| crystal | space group | system | measured | theory | remark | result |
|---|---|---|---|---|---|---|
| magnesium beryllium phosphide (MgBe2P2) | P-3m1, #164 | (11-20) facet, 5.4 Å film | - | PBEsol | - | calculated VBM–CBM gap 0.43 eV |
| (10-10) intermetallic CaPtSn surface | P-62m, #189 | 12.7 Å film | - | PBEsol | - | WF 3.09 eV |
| intermetallic Zr2Sn | I4/mmm, #139 | neutral point defect Zr(i), 27-atom cell, Sn-rich | - | r2SCAN | - | E_f 5.71 eV |
| zirconium niobium carbide (Zr2Nb2C3) | R-3m, #166 | (11-20) facet, 4.8 Å film | - | LDA | doubtful: it includes the strain energy of another functional's geometry | E_surf 3.17 J/m2 |
| LaScZn2 | P4/mmm | (110) surface, 9.7 Å film | - | v2-sregTM | doubtful | density of electronic states g(E) within roughly 0.2 eV on either side of the Fermi level 1.100 states/eV per atom |
| tantalum niobium gallium nitride (Ta2NbGaN) | Cmc2_1, #36 | - | - | PBEsol | - | cell volume per atom 14.1 Å3/atom |
| (11-20) intermetallic Co2PdNi4 surface | R-3m, #166 | 3.8 Å film | - | PBEsol | - | density of electronic states g(E) within roughly 0.2 eV on either side of the Fermi level 1.582 states/eV per atom; spin polarisation of the electronic states near the Fermi level -78.44 %; maximum local spin moment 2.014 μ_B |
| titanium gallium germanide (Ti2GaGe3) | Amm2, #38 | neutral point defect V(Ti) (site 1 of 2), 54-atom cell | - | HSEsol | - | density of electronic states g(E) within roughly 0.4 eV on either side of the Fermi level 0.305 states/eV per atom |
| intermetallic Hf4RuZn3 | P4/mmm, #123 | - | - | PET-OMAD-S (machine-learned potential) | - | c44 76.06 GPa; Poisson's ratio (Hill) 0.324; v_L (polycrystal) 4.042 km s⁻¹; v_t (polycrystal) 2.061 km s⁻¹; Debye temperature derived from elastic moduli 266.3 K |
| La2Ir3AgSb4 | C222 | Sn substituting for Sb (site 3 of 3), 1 in 12 | - | HISS | - | density of electronic states g(E) within roughly 0.4 eV on either side of the Fermi level 0.349 states/eV per atom |
| KInCl3 | R-3 | - | - | SOGGA | - | low-frequency dielectric constant 10.5 |
| potassium silver vanadium sulfide (K2AgVS4) | C2/c, #15 | neutral point defect S(i), 32-atom cell, from the pure elements | - | LDA | doubtful: it includes the strain energy of another functional's geometry | E_f 0.28 eV |
| Cd5S2Se3 | I-4m2, #119 | neutral point defect Cd(i), 30-atom cell, from the pure elements | - | r2SCAN | - | E_f 2.38 eV |
| intermetallic LaRh2Cu4 | I4/mmm, #139 | neutral point defect La(Rh), 28-atom cell, from the pure elements | - | HSE06 | doubtful: it includes the strain energy of another functional's geometry | E_f 0.84 eV |
| Hf2TiNi | P4/mmm | (110) surface, 6.6 Å film | - | r2SCAN | - | E_surf 1.84 J/m2 |
| GeS2 | Fdd2, #43 | - | a = 11.66, b = 22.34, c = 6.86 Å (diffraction, on the paper's own axes) | HSE06 | - | cell length a 10.96 Å; cell parameter along the b axis 22.79 Å; unit-cell parameter c 8.322 Å |